{"formula": "PbGe3Se4", "sg": "Pm", "xc": "GW (G₀W₀@PBE)", "calculated minimum direct energy gap [eV]": 1.219}
{"formula": "cubic GaCdPtLi", "sg": "F-43m", "xc": "PET-OMAD-S (machine-learned potential)", "G_Hill [GPa]": 21.60, "Hill Young's modulus E_H [GPa]": 60.62, "elastic stiffness coefficient c11 [GPa]": 112.7, "elastic stiffness coefficient c12 [GPa]": 100.7, "elastic stiffness coefficient c44 [GPa]": 46.99, "polycrystalline Poisson's ratio ν (Hill average)": 0.404}
{"formula": "monoclinic ordered MgSn0.5Ge0.5O3", "sg": "Cm", "xc": "PET-OMat-S (machine-learned potential)", "cell volume per atom [Å³/atom]": 12.2}
{"formula": "4H-ZnS", "case": "initial structure: P63mc, variant 2", "experimental value": "band gap 3.85 eV (4H)", "xc": "DFT (PBE)", "calculated minimum direct energy gap [eV]": 2.265}
{"formula": "Li2La2Cr3O10", "sg": "Immm", "xc": "PBE+U", "calculated E_g sampled on the k-grid (possibly larger than the full-zone gap, set to 0 when less than 0.1 eV) [eV]": 0.57}
{"formula": "W3MoSe8", "sg": "Pmm2", "case": "+3.6% uniaxial strain along [010], other dimensions held", "xc": "PBE+D3(BJ)", "mean distance to the closest neighbouring atom [angstrom]": 2.535, "distance from tungsten to the closest atom in its first coordination shell [angstrom]": 2.531, "largest W–ligand distance in the first coordination shell [angstrom]": 2.537}
{"formula": "WS2", "case": "nanosheet", "xc": "rVV10", "lowest zone-center optical phonon frequency (negative if imaginary) [1/cm]": 277.9}
{"formula": "tetragonal Pd2CaAs2", "sg": "I4/mmm", "xc": "RPBE", "density of states within about 0.2 eV of the Fermi energy [states/eV per atom]": 0.364}
{"formula": "monoclinic ordered Mo0.5W0.5S2", "sg": "C2/m", "case": "+1% isotropic strain within the (100) plane", "xc": "MACE-MPA-0+D3(BJ) (machine-learned potential)", "cell volume per atom [Å³/atom]": 18.2}
{"formula": "Mn2FeCo3Ni6", "sg": "Pmm2", "xc": "MACE-MPA-0 (machine-learned potential)", "lowest zone-center optical phonon frequency (negative if imaginary) [1/cm]": 106.2}
{"formula": "tetragonal ordered ZrGe0.5Si0.5O4", "sg": "P-4m2", "case": "(100) plane strained biaxially by +3%, remaining dimensions unchanged", "xc": "DFT (PBEsol)", "average electron effective mass [m0]": 0.96}
{"formula": "orthorhombic ordered Sn0.625Ge0.375O", "sg": "Imm2", "case": "+2.25% isotropic strain within the (001) plane", "xc": "DFT (LDA)", "calculated minimum direct energy gap [eV]": 0.850}
{"formula": "diopside (MgCaSi2O6)", "case": "+1% isotropic strain within the (001) plane", "experimental value": "unstrained MgCaSi2O6 (C2/c): volume 10.97 Å³/atom (diffraction)", "xc": "DFT (LDA)", "cell volume per atom [Å³/atom]": 10.8}
{"formula": "B2 FeCo", "case": "+2% isotropic strain within the (001) plane", "experimental value": "unstrained FeCo (phase not stated): band gap 0 eV (metallic, no gap)", "xc": "r²SCAN+rVV10", "calculated band gap [eV]": 0.00}
{"formula": "Pb2CuTlO5", "sg": "P4/mmm", "xc": "MACE-MPA-0 (machine-learned potential)", "lowest zone-center optical phonon frequency (negative if imaginary) [1/cm]": -133.2}
{"formula": "trigonal ordered AlP0.5As0.5", "sg": "P3m1", "case": "ε_[0001] = +1%, uniaxial", "xc": "GFN1-xTB (tight binding)", "cell volume per atom [Å³/atom]": 21.6}
{"formula": "orthorhombic ordered GeS1.5Se0.5", "sg": "Imm2", "xc": "optB88-vdW", "density of states within about 0.4 eV of the Fermi energy [states/eV per atom]": 0.196}
{"formula": "trigonal ordered W0.5Mo0.5Se0.75Te1.25", "sg": "P3m1", "case": "ε_[0001] = +2%, uniaxial", "xc": "rev-vdW-DF2", "directional harmonic mean hole mass ⟨1/m_h*⟩⁻¹ [m0]": 0.770, "total energy per atom referenced to zero strain [meV/atom]": 1.068, "applied uniaxial stress (σ > 0 for tension) [GPa]": 0.778}
{"formula": "tetragonal Al2SrTe4", "sg": "I422", "xc": "PET-OMat-S (machine-learned potential)", "G_Hill [GPa]": 13.54, "Hill Young's modulus E_H [GPa]": 33.88, "elastic stiffness coefficient c11 [GPa]": 30.72, "elastic stiffness coefficient c12 [GPa]": 18.18, "elastic stiffness coefficient c13 [GPa]": 12.51, "elastic stiffness coefficient c33 [GPa]": 61.68}
{"formula": "LaCoGa4", "sg": "Pmma", "xc": "DFT (PBE)", "ΔE_f [eV atom⁻¹]": -0.49}
{"formula": "SnCuO2", "sg": "P4mm", "xc": "DFT (LDA)", "lowest zone-center optical phonon frequency (negative if imaginary) [1/cm]": 152.1}
{"formula": "trigonal ordered InP0.5Sb0.5", "sg": "P3m1", "xc": "DFT (PBEsol)", "ΔE_f [eV atom⁻¹]": -0.07}
{"formula": "monoclinic SnPbBr2I2", "sg": "Pm", "case": "(001) plane strained biaxially by +2.4%, remaining dimensions unchanged", "xc": "rev-vdW-DF2", "total energy per atom referenced to zero strain [meV/atom]": 4.737, "mean in-plane normal stress in the tension-positive convention [GPa]": 0.781}
{"formula": "monoclinic NiCoRu6Si4", "sg": "Pm", "xc": "DFT (PBE)", "ΔE_f [eV atom⁻¹]": -0.38}